Simulation summary

GFN1-xTB (tight binding) predicts that InAl3P2As2 in R3m (at 1 GPa) has a volume of 22.3 Å³/atom.
PBE predicts that RuCoNiSi6 in P3m1, trigonal (-1% [11-20] uniaxial strain) has a volume of 13.7 Å³/atom.
Experiment gives unstrained NaCuSe (P4/nmm) a volume of 19.11 Å³/atom (diffraction). PBEsol predicts that NaCuSe in P4/nmm, tetragonal (+1.2% [110] uniaxial strain) has a volume of 18.4 Å³/atom.
PBE predicts that LaYAl2O6 in P4/mmm, tetragonal has a volume of 10.7 Å³/atom.
rev-vdW-DF2 predicts that Pt2S2SeTe in C2/m, monoclinic has a volume of 21.3 Å³/atom.
When Rb2PtCl6 (Fm-3m) is measured, the volume is 26.82 Å³/atom (diffraction). LDA gives vacancy-ordered double perovskite Rb2PtCl6 a volume of 24.2 Å³/atom.
PBE predicts that cubic PbMoO3 has a volume of 13.0 Å³/atom.
PET-OMat-S (machine-learned potential) predicts that W4Ni3 in Fmm2 has a volume of 13.9 Å³/atom.
LDA gives CuPt-ordered InGaSb2 (4 GPa) a volume of 29.1 Å³/atom.
PBEsol gives Zr2NbWC4 in C2/m, monoclinic a volume of 11.5 Å³/atom.
rigid-ion Morse (force field) predicts that GeSi3O8 in Imm2, orthorhombic has a volume of 8.6 Å³/atom.
As measured, CsCl (Pm-3m) has a volume of 34.84 Å³/atom (diffraction). MS2 predicts that CsCl in F-43m, cubic has a volume of 58.3 Å³/atom.
In experiments on Al2O3 (R-3c), the volume is 8.50 Å³/atom (diffraction). PBEsol gives Al2O3 in Pnnm a volume of 13.8 Å³/atom.
PBEsol gives HfZrTi2O8 in Pmm2, orthorhombic (2.5 GPa) a volume of 10.2 Å³/atom.
PBE+D3(BJ) predicts that WMo2SnSe8 in P-6m2, hexagonal has a volume of 20.9 Å³/atom.
PET-OMat-S (machine-learned potential) gives KLaTi2Se6 in P4/mmm, tetragonal a volume of 25.5 Å³/atom.
PBE+D3(BJ) predicts that NaAg3I4 in P-43m, cubic has a volume of 36.3 Å³/atom.
Experimentally, MgAuSn (F-43m) has a volume of 21.95 Å³/atom (diffraction). PBE gives half-Heusler MgAuSn a volume of 23.0 Å³/atom.
LDA predicts that ZrTiO4 in R-3m, rhombohedral has a volume of 9.8 Å³/atom.
SCAN predicts that WMoO6 in Cmm2, orthorhombic (Cmm2 configuration 2 as starting geometry) has a volume of 14.0 Å³/atom.
PET-OMat-S (machine-learned potential) predicts that Nb3Co3Ge2Si in P-62m, hexagonal ((10-10) biaxial strain, ε = -1%) has a volume of 14.0 Å³/atom.
rigid-ion Morse (force field) predicts that Sc2GeSiO7 in Cm, monoclinic has a volume of 12.1 Å³/atom.
In the lab, unstrained Si3N4 (P63/m) shows a volume of 10.39 Å³/atom (150 K, diffraction). PBEsol predicts that γ-Si3N4 in Fd-3m, cubic ((110) biaxial strain, ε = -1.6%) has a volume of 8.1 Å³/atom.
PET-OMat-S (machine-learned potential) gives Zr3TiZnAl3 in Pm a volume of 18.4 Å³/atom.
r2SCAN predicts that HfSi5Ge6 in Cm, monoclinic has a volume of 21.1 Å³/atom.
PBEsol predicts that Si5Ge4Sn in R3m (at 1 GPa) has a volume of 22.0 Å³/atom.
rev-vdW-DF2 predicts that SnSiNSb in P3m1 (at 6 GPa) has a volume of 21.7 Å³/atom.
PET-OMAD-S (machine-learned potential) gives W4Hf3Si5 in Cm, monoclinic ((001) biaxial strain, ε = +0.75%) a volume of 16.5 Å³/atom.
PBE+D3(BJ) predicts that TiTaTe4 in P-3m1 has a volume of 25.1 Å³/atom.
PBE predicts that Mg6MnO8 in Fm-3m has a volume of 10.1 Å³/atom.
PBE predicts that SrGa2Al2 in Imm2 has a volume of 22.0 Å³/atom.
PET-OMat-S (machine-learned potential) gives Sr2Ag5Zn5 in P6mm, hexagonal ((0001) biaxial strain, ε = +1%) a volume of 21.1 Å³/atom.